{"compound": "α-caesium chloride", "space_group": "Pm-3m", "method": "DFT (PBEsol)", "V/N [A^3/atom]": 33.7, "measured": "volume = 34.84 Å³/atom (diffraction)"}